Compound; Space group; Functional; Remark; Result; lab value
ordered Cs1.5K0.5Se; P-4m2, no. 115; r2SCAN+rVV10; -; "E_hull 54 meV atom⁻¹; E_coh 2.72 eV per atom; crystallographic density Dx 3.59 g/cm³"; -
BaRh4O8; R-3m, no. 166; r2SCAN; -; N(EF) 0.33 per eV per atom; -
CsUVCl6; P312, no. 149; r2SCAN+U+rVV10; -; conduction-band effective mass parallel to the ab plane 8.5 m₀; -
PaCoAl; P-62m, no. 189; r2SCAN; -; bulk resistivity times mean free path along the axis where the product is largest 39.3 ×10⁻¹⁶ Ω m²; -
Ba2MnTiO6; R-3m; r2SCAN+U; -; "Pugh ratio (K/G) 1.79; compressional wave velocity 6.36 km s⁻¹; vt 3.60 km s⁻¹; average sound velocity 4.00 km s⁻¹; T_Debye 506 K; minimum lattice thermal conductivity 1.4 W/(m·K)"; -
beta-Zn3As2O6; -; r2SCAN; -; "⟨q_Bader⟩(Zn) 1.35 e; ⟨q_Bader⟩(As) 1.78 e; ⟨q_Bader⟩(O) -1.27 e"; -
BaLaB12; Fm-3m, no. 225; r2SCAN; -; N(EF) 0.073 per eV per atom; -
AgCu2IrCl8; P-1, no. 2; r2SCAN+U; -; "Cl 3p electron count per atom (filled states) 5.4; occupied Cl 3p band center relative to the Fermi level -3.25 eV"; -
YScNiIr; F-43m, no. 216; r2SCAN; -; "optical reflectivity R at 450 nm 35 %; optical reflectivity R at 550 nm 37 %; optical reflectivity R at 633 nm 51 %; optical reflectivity R at 650 nm 53 %"; -
MnGaAl3; Imma, no. 74; r2SCAN; -; bulk modulus 84 GPa; -
Mn2RuZnN; P4/mmm, no. 123; r2SCAN; -; bulk resistivity times mean free path along the axis where the product is largest 16.7 ×10⁻¹⁶ Ω m²; -
FrHfCl14; P1, no. 1; r2SCAN+rVV10; -; "Hf 5d contribution to N(EF) in states per eV per Hf atom 0.016; Cl 3p contribution to N(EF) in states per eV per Cl atom 0.55"; -
BaRhPtIn2; P4/nmm, no. 129; r2SCAN; -; "interband contribution to ε2 at 3 eV 8.0; interband contribution to ε2 at 5 eV 3.6"; -
AgSn; Cmcm, no. 63; r2SCAN; -; formation energy 0.13 eV per atom; -
W3Ge; Pm-3n, no. 223; r2SCAN; -; "unscreened plasma energy of the conduction electrons 5.95 eV; lowest volume plasmon energy Ep 22.98 eV; solar-weighted absorptance of an optically thick sample 41 %; luminous transmittance of a 10 nm thick film 14 %; ⟨ε2^inter⟩ (800–2500 nm) 31"; -
Rb2KPuBr6; P2_1/c, no. 14; r2SCAN+U; -; "absolute local spin moment on Pu including SOC 4.64 μB; total spin moment (SOC included) 4.85 μB per formula unit"; -
h-W2N3; -; r2SCAN+rVV10; -; bulk resistivity times mean free path along the axis where the product is largest 39.8 ×10⁻¹⁶ Ω m²; -
Hf5P6; C2/m, no. 12; r2SCAN; -; "Fermi-level density of states g(EF) in the presence of SOC 0.29 per eV per atom; SOC-corrected cohesive energy 5.88 eV per atom"; -
Ba2Sr6Cu3Co5O24; P2; r2SCAN+U; -; "O 2p electron count per atom (filled states) 5.0; occupied O 2p band center relative to the Fermi level -2.31 eV"; -
Pt3In2; P63/mmc; r2SCAN; metallic, and in good metals electrons carry most of the heat; "Pugh ratio (K/G) 2.27; compressional wave velocity 4.00 km s⁻¹; vt 2.11 km s⁻¹; average sound velocity 2.36 km s⁻¹; T_Debye 264 K; minimum lattice thermal conductivity 0.65 W/(m·K)"; Debye temperature = 254 K (hexagonal Pt3Tl2 type, ceramic, calorimetric, low-temperature heat capacity)
K3P2; C2/c; r2SCAN+rVV10; -; net magnetization 0.20 Bohr magnetons per atom; -
fresnoite (Ba2TiSi2O8); -; r2SCAN; -; "modulus of rigidity 40.8 GPa; modulus of elasticity in tension 106 GPa; Poisson coefficient 0.30; crystallographic density Dx 4.41 g/cm³; bulk modulus 82.7 GPa; universal anisotropic index 1.2"; shear modulus = 43.3 GPa (fresnoite, 298 K, isotropic average), density = 4.43 g/cm³ (fresnoite), bulk modulus = 56.9 GPa (fresnoite, single crystal, 298 K, adiabatic)
ZnCr3O(PO4)3; P2_1/m, no. 11; r2SCAN+U; -; "⟨q_Bader⟩(Zn) 1.47 e; ⟨q_Bader⟩(Cr) 1.96 e; ⟨q_Bader⟩(P) 3.89 e; ⟨q_Bader⟩(O) -1.46 e"; -
BaLa3In2; Pm, no. 6; r2SCAN; -; formation energy -0.45 eV per atom; -
Ti5NbPt2; P-4m2, no. 115; r2SCAN; -; "real part ε1 of the complex permittivity for 633 nm light -9.3; imaginary part of the relative permittivity at 633 nm 29"; -
goethite (FeO(OH)); Pnma, no. 62; GW (G0W0@r2SCAN); -; "computed direct gap Eg^dir 2.82 eV; bandgap calculated with spin–orbit coupling (SOC) 2.82 eV; quasiparticle renormalization factor Z at the VBM 0.66; quasiparticle weight at the conduction band minimum 0.63"; -
Sr2Mg15Zn2; R-3m, no. 166; r2SCAN; -; "unscreened plasma energy of the conduction electrons 3.81 eV; smallest principal value of unscreened ħω_p 3.52 eV; lowest volume plasmon energy Ep 10.33 eV; −ε1/ε2 at 633 nm 1.4; solar-weighted absorptance of an optically thick sample 20 %; luminous transmittance of a 10 nm thick film 23 %"; -
Cs(O2)4; Immm, no. 71; HSE06; -; computed direct gap Eg^dir 1.50 eV; -
CuSb2S4; Fd-3m, no. 227; r2SCAN; -; N(EF) 0.31 per eV per atom; -
CrRh5As; P4/mmm, no. 123; r2SCAN; -; net magnetization 0.00 Bohr magnetons per atom; -
AgRh2Te4; Fd-3m; r2SCAN+rVV10; -; "interband contribution to ε2 at 0.5 eV 8.5; interband contribution to ε2 at 0.75 eV 23; interband contribution to ε2 at 1 eV 23; interband contribution to ε2 at 1.25 eV 9.3; interband contribution to ε2 at 1.5 eV 11; interband contribution to ε2 at 2 eV 18"; -
Li3Sc3TcO8; R-3m, no. 166; r2SCAN shifted to the HSE06 gap; -; "n⊥c (λ = 589 nm) 2.09; RI at 589 nm (along c) 1.90"; -